CaAlSiN$_{3}$ (space group Cc); an estimate of Eu²⁺'s light (r²SCAN+U ΔSCF and a learned potential's force constants, scaled to measurement); estimated energy of Eu²⁺'s 5d-4f emission: 1.96 eV